Simulation summary

HSE06 gives Ni3In2Ge [P6/mmm] ((11-20)-plane biaxial strain: -0.8%) (remark: without LO-TO splitting) a highest zone-center phonon of 310 cm⁻¹.

r2SCAN gives Nb2Ge [P4/nmm] a resistivity times mean free path, ρλ (along c) of 16.69 10⁻¹⁶ Ω m².

evGW@r2SCAN gives HPbSI [C2/m] a computed band gap of 3.0 eV.

PBEsol gives InAl5AsSb5 [P3m1] ((11-20)-plane biaxial strain: +1.5%) a volume of 30 Å³ per atom.

r2SCAN0 gives K2RbScI6 [R3] (lattice fixed to that of K2RbYI6) a computed smallest direct gap of 4.829 eV.

PBEsol predicts that IrAuIn2 [Fm-3m] has a density of states within about 0.2 eV of the Fermi level of 0.427 states/eV per atom, a mean Fermi velocity of 8.212 10⁵ m/s, an elastic constant C11 of 141.6 GPa, an elastic constant C12 of 153.3 GPa, an elastic constant C44 of 41.89 GPa and a Drude plasma energy (mean over directions) of 6.747 eV.

PBEsol predicts that AgCuCdSnSeS3 [P1] ((010)-plane biaxial strain: +1.5%) has a volume of 23 Å³ per atom.

HSE06 gives HgScAu2Si2 [P-6m2] (+4.5% biaxial strain in the (0001) plane, other dimensions held) a computed band gap of 0.0 eV.

optPBE-vdW predicts that RbKCu2Se2 [P-3m1] has a bulk modulus of 35 GPa.

PBEsol+DMFT gives SrLaNi4 [F-43m] a largest lasting moment of a d shell in the paramagnet of 0.089 μB, a largest instantaneous moment of a d shell of 0.985 μB and a mass enhancement of the quasiparticles of 1.468.

r2SCAN gives SnPSe [Immm] (remark: without LO-TO splitting) a highest zone-center phonon of 741 cm⁻¹.

r2SCAN+D3(BJ) gives Rh3P3I5Cl [P31m] a formation energy of -0.6 eV per atom.

AM05 gives Ba4N2HI [R-3m] a bulk modulus of 36 GPa.

r2SCAN+D4 gives CuAlCOCl4 [P-1] a volume of 23 Å³ per atom. When it is measured, the volume is 24.41 Å³/atom (298 K, diffraction).

PET-OMAD-S+D3(BJ) (machine-learned potential) gives Rb2NaInI4 [P2/m] ((100)-plane biaxial strain: -0.75%) an energy relative to the unstrained cell of 0.191 meV/atom and a mean in-plane stress, positive in tension of -0.106 GPa.

HSE06 gives TiN [P63/mmc] (started as wurtzite) a density of states within about 0.2 eV of the Fermi level of 0.389 states/eV per atom and a mean Fermi velocity of 6.041 10⁵ m/s.